Computed values

Compound; Symmetry; Functional; Atomic volume [Å³/atom]; experiment
KGdTe2; No. 166; PET-OMat-S (machine-learned potential); 37.1; volume = 35.66 Å³/atom (diffraction)